MgCd4Se5 (R3m), +2.4% biaxial strain in the (0001) plane, other dimensions held / DFT-HSE06 / lowest optical phonon at the zone centre (negative if imaginary): 27.40 cm⁻¹
Ga3GeCN3 (Pm) / DD-r²SCANH / calculated smallest direct gap: 3.631 eV
HfZn5 (Cmmm, #65) / r²SCAN-L / formation energy: -0.1 eV per atom
SrBi2HfO6 (R3, #146), pressurized to 6 GPa / r²SCAN+D3(BJ) / calculated band gap: 3.4 eV
Fe6Ga3Al2V (Immm, #71) / DFT-PBEsol / density of states within about 0.4 eV of the Fermi level: 0.990 states/eV per atom / spin polarisation near the Fermi level: -41.92 % / shear modulus (Hill average): 109.3 GPa / Young's modulus (Hill average): 279.3 GPa / highest zone-centre vibration of the computed cell: 365.9 cm⁻¹ / largest spin moment on one atom: 0.558 μB
SnFe3Ge2 (P6/mmm, #191), ε_[11-20] = -1.5%, uniaxial / SevenNet-l3i5 (machine-learned potential) / energy relative to the unstrained cell: 1.533 meV/atom / uniaxial stress, positive in tension: -2.200 GPa
V6WPt (I4/mmm, #139) / MACE-MPA-0 (machine-learned potential) / lowest optical phonon at the zone centre (negative if imaginary): 120.8 cm⁻¹
AlNi2 (I4/mmm, #139) / DFT-PBEsol / volume: 11 Å³ per atom
Zr3Sn (P63/mmc) / DFT-PBEsol (remark: without LO-TO splitting) / highest zone-center phonon: 200 cm⁻¹
beta-magnesium silver antimonide (P4/nmm, #129), +2.25% equibiaxial strain in (100), other strain components zero / DFT-HSE06 / calculated band gap: 0.0 eV; vs experiment: unstrained MgAgSb (I-4c2): band gap 0.16 eV (estimate from experiment)
MgZnSiO4 (Imma, #74) / DFT-r2SCAN / lowest optical phonon at the zone centre (negative if imaginary): 166.2 cm⁻¹ / mean lattice thermal conductivity at 300 K: 15.31 W/(m K) / mean lattice thermal conductivity at 300 K with a single isotope of each element: 15.69 W/(m K)
NiS (F-43m) / PET-OMAD-S (machine-learned potential) / energy relative to the R3m structure: 42.27 meV/atom